Calculated properties

HSE06 with spin-orbit coupling where it matters, averaged at 300 K, over all directions gives In₂SiS₄ (No. 12) an average effective mass of holes with the HSE06 hybrid functional of 0.31 m_0.
r2SCAN+D4 predicts that rhombohedral GeSe (R3m) has an enthalpy of formation of -0.19 eV per atom. In experiments on GeSe (Pnma), the formation enthalpy is -50.3 kJ/mol (298.15 K, fluorine combustion calorimetry).
r2SCAN+rVV10 gives RuSr₂N₂ (No. 139) a density of 5.33 g/cm3, a decomposition energy (negative if stable) of 69 meV per atom, a crystal binding energy relative to isolated atoms of 4.68 eV per atom and a density of states at the Fermi energy of 0.12 per eV per atom.
r2SCANh gives Bi₈Ga₁₅RuP₈ (No. 1) a density of 6.38 g/cm3 and a decomposition energy (negative if stable) of 163 meV per atom.
a search for surface states (r2SCAN) predicts that barium metaniobate (BaNb₂O₆) (No. 55) (remark: may differ on a face or cut of like energy) has a calculated intrusion of empty surface bands into the bulk gap of 0.05 eV, a calculated extent of occupied surface states into the band gap of 0.07 eV and a calculated combined extension of occupied and unoccupied surface states into the gap of 0.12 eV.
DFT (r2SCAN) predicts that the Ru₄V₃Si (0001) surface (No. 166) has an E_surf of 2.53 J/m^2.
r2SCAN+U predicts that Mo₅Cu₄O₁₇ (No. 2) has a bulk elastic modulus of 86 GPa.
r2SCAN+rVV10 gives RhAsSe (P213) a calculated electronic band gap of 1.11 eV.
DFT (PBEsol) predicts that AlGa₂N₃ (No. 44) has an enthalpy of formation of -0.87 eV per atom.
hybrid DFT (HSE06) gives strontium indate (SrIn₂O₄) (No. 62) (carriers: electrons) a minimum direct CB1–CB2 splitting near the CBM (HSE06, up to 5 eV) of 1.67 eV.
DFT (r2SCAN) predicts that Ca2Mn3O8 (C2/m) has a calculated Eg (direct) of 2.18 eV.
DFT (r2SCAN) predicts that IrGa₂O₆ (No. 58) has a magnetic moment per atom of 0.00 μB/atom.
DFT (r2SCAN) predicts that lanthanum fluoride selenide (LaSeF) (No. 194) has a calculated electronic band gap of 2.14 eV. In experiments on it, the band gap is 2.81 eV (powder, diffuse reflectance).
r2SCAN+rVV10 predicts that IrNb₂Te₆ (No. 162) has a largest local moment of 0.59 Bohr magnetons, a magnetic polarization J of 0.06 T, a spin polarization ratio at the Fermi energy (absolute value) of 57 % and an energy by which FM order is favored over the best competing order of 6 meV per magnetic atom.
DD-r2SCANH predicts that AgTbBaS₃ (No. 12) (remark: 4f levels left out) has a DD-r²SCANH Eg(min. direct) − Eg(fundamental) of 0.04 eV.
DFT (r2SCAN) predicts that Al₈Cu₄Th (No. 139) has a bulk elastic modulus of 115 GPa.
PET-MAD, on structures that it relaxed and DFT didn't gives the GaNiY (101) surface (No. 62) (remark: on (101), C next to Ga, Ni and Y, O to Ni and Y) an activation energy for CO* dissociation (ML potential energies and geometries) of 1.19 eV, an energy of the CO dissociation transition state, optimised and evaluated with a machine-learned interatomic potential of -1.04 eV and a co-adsorption energy of neighbouring CO fragments from a machine-learning interatomic potential at its own optimised geometries of -2.63 eV.
r2SCAN+rVV10 predicts that Ta₂Ba₃O₇ (No. 139) has a calculated electronic band gap of 0.00 eV.
r2SCAN+rVV10 predicts that the NaSbI₄ (111) surface (No. 12) has an E_surf of 0.20 J/m^2.
r2SCAN+rVV10 predicts that V₂AuSe₄ (No. 8) has a calculated electronic band gap of 0.00 eV.
DFT (r2SCAN) predicts that CuZr₄C₂N (No. 166) has a magnetic moment per atom of 0.00 μB/atom.
TASK gives wurtzite-stannite copper zinc silicon sulfide a calculated electronic band gap of 2.51 eV. Experiment gives it a band gap of 3.25 eV (orthorhombic, wurtzite-derived).
DFT (r2SCAN) gives cubic perovskite potassium nickel trifluoride a magnetic moment per atom of 0.00 μB/atom.
band alignment in G0W0 (on r2SCAN's bands) predicts that the (110) surface of zinc-blende CdSe (F-43m) has an E_vac − E_VBM at the G0W0 level of 6.81 eV and a one-shot GW electron affinity at the most stable facet of 5.07 eV. When CdSe (wurtzite, P63mc) is measured, the ionisation energy is 6.62 eV ((110) face, photothreshold) and the electron affinity is 4.95 eV (300 K).
DFT (r2SCAN) predicts that a neutral missing nitrogen atom in orthorhombic tantalum(V) nitride has a vacancy-induced Δμ_tot of 0.00 Bohr magnetons.
DFT (LDA) gives the HgMg₂S₃ (100) surface (No. 43) an E_surf of 0.59 J/m^2.
r2SCAN+rVV10 predicts that CdGeSbP (No. 9) has an enthalpy of formation of -0.05 eV per atom.
DFT (r2SCAN) predicts that the BeCu₂GeTe₄ (100) surface (No. 82) has a r2SCAN energy change on adsorption of H₂ without dissociation of -0.28 eV.
DFT (r2SCAN) gives FeBe₂Y₂Si₂O₁₀ (No. 14) a modulus of rigidity (G) of 91 GPa and a Young's modulus E of 229 GPa.
DFT (r2SCAN) predicts that Ti3PbC2 (P63/mmc) has an enthalpy of formation of -0.81 eV per atom.
r2SCAN+rVV10 predicts that the WSn₇Ag₁₆Te₈S₁₆ (101) surface (No. 42) (remark: may be polar) has an E_surf of 0.42 J/m^2.
DFT (r2SCAN) gives the (111) surface of Rh7In (Fm-3m) a r²SCAN adsorption energy of H of -0.74 eV, a r²SCAN adsorption energy of O of 0.01 eV and a r²SCAN adsorption energy difference ΔE_H* − ΔE_O* of -0.76 eV.